DFT results

Crystal & Symmetry & Theory & Result & experiment \\
\hline
rhombohedral Al2SnO(BO3)2 & R32, No. 155 & r²SCAN & electron mass (in the ab plane) 1.8 m_e; electron mass (along c) 2.8 m_e & - \\
monoclinic RaW(PO4)2 & C2/m, No. 12 & r2SCAN+U & electron mass (along a) 5.1 m_e; electron mass (along b) 12 m_e & - \\
monoclinic C6H6Cl2KNO3S & P21/c, No. 14 & r2SCAN+rVV10 & electron mass (along c) 2.0 m_e; electron mass (along b) 2.9 m_e & - \\
TlSe-type KInS2 & I4/mcm, No. 140 & r²SCAN & electron mass (in the ab plane) 0.42 m_e; electron mass (along c) 0.23 m_e & - \\
2H-MoSe2 & - & r2SCAN+rVV10 & electron mass (in the ab plane) 0.77 m_e; electron mass (along c) 0.59 m_e & MoSe2 (1H monolayer, P63/mmc): electron mass 0.8 m_e (monolayer, temperature dependence of Shubnikov-de Haas oscillation amplitude); MoSe2 (P63/mmc): electron mass 0.8 m_e (monolayer) \\
orthorhombic K2BaIrO5 & Immm, No. 71 & r²SCAN & electron mass (along a) 1.0 m_e; electron mass (along b) 8.3 m_e & - \\
monoclinic ordered Na0.8Li0.2Cl & C2/m, No. 12 & r²SCAN & electron mass (along b) 0.43 m_e; electron mass (across that direction) 0.42 m_e & - \\
monoclinic Be3(AsO4)2 & C2/c, No. 15 & r²SCAN & electron mass (at 17° from [101]) 0.53 m_e; electron mass (along b) 0.56 m_e; electron mass (at 15° from [10−1]) 0.62 m_e & - \\